Simulation summary

HSE06 run on barium nickel trioxide (No. 185) finished: volume = 13 Å³ per atom [lab value: BaNiO3 (P63mc): volume = 13.20 Å³/atom (diffraction)]
r2SCAN run on 1T-titanium(IV) telluride finished: volume = 29 Å³ per atom [lab value: volume = 26.76 Å³/atom (diffraction)]
r2SCAN, from the Fermi surface run on Li2Si (No. 166) finished: mean plasma frequency = 4.15 eV
r2SCAN run on Sc4HO3 (Pm-3m), (211) surface finished: surface energy = 1.2 J/m²
r2SCAN+rVV10 run on Ta18Pt2AlSb3 (No. 147) finished: shear modulus = 90 GPa, Young's modulus = 237 GPa
r2SCAN run on Mg3Rh3In (No. 166), (01-12) face finished: work function = 4.0 eV
r2SCAN run on Zn2SnS4 (No. 82) finished: net moment = 0.0 μB per atom
r2SCAN run on Fe5AlB2 (No. 140), (001) face finished: surface energy = 2.1 J/m²
r2SCAN run on HfWRe2N6 (Cmcm), (203) surface (remark: may be polar) finished: surface energy = 2.5 J/m²
HSE06 run on La3AlO6 (No. 36) finished: theoretical least direct gap = 5.89 eV, density = 5.79 g/cm³, energy above competing phases = 20 meV/atom
revTPSS run on L12 Fe3Ni finished: largest atomic moment = 2.57 μB, magnetisation = 2.17 T, size of the spin polarisation at Fermi level = 56 %, lead of parallel spins over the best other order = 14 meV per magnetic atom
HSE06 run on Cu4TiTeSe3 (No. 160) finished: theoretical least direct gap = 2.10 eV, density = 5.81 g/cm³, energy above competing phases = 13 meV/atom
r2SCAN+D4 run on zirconium tritelluride (No. 11), (001) face finished: work function = 5.0 eV
r2SCAN run on thoreaulite (SnTa2O6) finished: shear modulus = 71 GPa, Young's modulus = 180 GPa
r2SCAN run on CsLa2AgHgTe5 (No. 14) finished: shear modulus = 14 GPa, Young's modulus = 34 GPa
r2SCAN+U run on nickelic oxide (No. 12) finished: bulk modulus = 136 GPa